DFT results

monoclinic NiSnNb2O8 in C2/m, +0.5% biaxial strain in the (001) plane by PBE -> max. atomic spin moment ms 1.578 μB, total energy per atom referenced to zero strain 0.274 meV/atom, avg. in-plane stress (+ = tension) 0.891 GPa
Bi4AsO4I in C2/m by SevenNet-0 (machine-learned potential) -> E_f -0.9 eV per atom
rhombohedral TaWC2 in R-3m by PW91 -> calculated energy gap 0.0 eV
cubic KLaNbRuO6 in F-43m by MACE-MPA-0 (machine-learned potential) (remark: without LO-TO splitting) -> ω_max(Γ) 728 cm-1
epsilon-iron monosilicide in P2_13, +2.4% uniaxial strain along [001] by CHGNet 0.3.0 (machine-learned potential) (remark: without LO-TO splitting) -> ω_max(Γ) 257 cm-1 [experiment: unstrained FeSi (cubic B20, P213): highest zone-centre phonon 436 cm⁻¹ (Raman scattering)]
trigonal Au9Ag2CuIn3 in P3m1, at 8 GPa by PW91 -> density of states N(E) averaged over approximately EF ± 0.4 eV 0.311 states/eV per atom
L12 FePd3 in Pm-3m by MACE-MPA-0 (machine-learned potential) -> mean atomic volume 15 Å³ per atom
Y3Si6N11 in P4bm, at 6 GPa by GFN1-xTB (tight binding) -> mean atomic volume 12 Å³ per atom
trigonal Al2SeS in P3m1, -0.8% biaxial strain in the (0001) plane by GLLB-SC -> calculated min. direct gap 3.518 eV
WS2 in P63/mmc, -1% uniaxial strain along [11-20] by GW (G₀W₀@PBE) -> calculated energy gap 1.4 eV [experiment: unstrained WS2 (P63/mmc): band gap 1.38 eV]
Ca4Te3Se in Pm-3m by mBJ -> calculated min. direct gap 2.153 eV
orthorhombic TiMoN in Imma, +1% uniaxial strain along [010], other dimensions held by PET-OMAD-S (machine-learned potential) -> total energy per atom referenced to zero strain 1.457 meV/atom, stress along the uniaxial loading direction (positive for tension) 3.885 GPa
Fe2Co3PtNi2 in Pmmm, -1% biaxial strain in the (001) plane by PBEsol -> mean atomic volume 11 Å³ per atom
tetragonal Sr2NbTiO6 in P4/mmm, -1% biaxial strain in the (001) plane by PET-OMat-S (machine-learned potential) -> mean atomic volume 13 Å³ per atom
tetragonal Li2InSb in P4/mmm, +2.4% biaxial strain in the (001) plane by PET-OMat-S (machine-learned potential) (remark: doubtful: it relaxed to a cell whose proportions differ from the given one's by over 8%) -> total energy per atom referenced to zero strain 2.992 meV/atom, avg. in-plane stress (+ = tension) -0.011 GPa
tetragonal tin(IV) oxide in I-42d by PBEsol (remark: without LO-TO splitting) -> ω_max(Γ) 787 cm-1 [experiment: SnO2 (rutile, P42/mnm): highest zone-centre phonon 776 cm⁻¹ (single crystal, B2g, Raman)]
tetragonal NaSr2SiI in P4mm by PBEsol (remark: without LO-TO splitting) -> ω_max(Γ) 279 cm-1
monoclinic Ga3AlO6 in Cm, -0.75% uniaxial strain along [001] by PBE -> cell length a 12.42 angstrom, unit-cell parameter b 3.056 angstrom, unit-cell edge length c 5.782 angstrom, crystallographic density Dx 5.163 g cm⁻³, mean nearest-neighbour (NN) spacing 1.851 angstrom, shortest Ga–neighbor distance in the first coordination shell 1.841 angstrom
Hf2TaC3 in P-3m1 by PET-OMAD-S (machine-learned potential) -> VRH shear modulus G 173.5 GPa, E_Hill 424.3 GPa, elastic tensor component C11 476.1 GPa, elastic tensor component C12 128.6 GPa, elastic tensor component C13 162.0 GPa, elastic tensor component C33 439.2 GPa
orthorhombic monocalcium ferrite in Cmcm, +2% uniaxial strain along [001] by PBEsol -> longest O–neighbour distance in the first coordination sphere 2.080 angstrom, mean lateral strain ε_lat -0.479 %
tetragonal NiSi3P4 in I-42m, +1.5% biaxial strain in the (110) plane, other dimensions held by SevenNet-l3i5+D3(BJ) (machine-learned potential) -> total energy per atom referenced to zero strain 5.954 meV/atom, avg. in-plane stress (+ = tension) 3.587 GPa
orthorhombic Ti2N2O in Cmc2_1, -3% uniaxial strain along [001], other dimensions held by PBE (remark: doubtful) -> average electron effective mass 0.96 m₀
rokühnite (H4FeO2Cl2), +1% biaxial strain in the (010) plane by PBEsol -> cell length a 7.572 angstrom, unit-cell parameter b 8.312 angstrom, unit-cell edge length c 3.488 angstrom, crystallographic density Dx 2.500 g cm⁻³, mean nearest-neighbour (NN) spacing 1.360 angstrom, shortest Cl–neighbor distance in the first coordination shell 2.135 angstrom [experiment: H4FeO2Cl2 (C2/m): a = 7.352, b = 8.561, c = 3.637 Å (298 K, X-ray powder diffraction, on the paper's own axes); unstrained H4FeO2Cl2 (C2/m): density 2.358 g/cm³]
rhombohedral BaSr3VO6 in R-3c by PBE+U -> net spin moment 0.1 μB/atom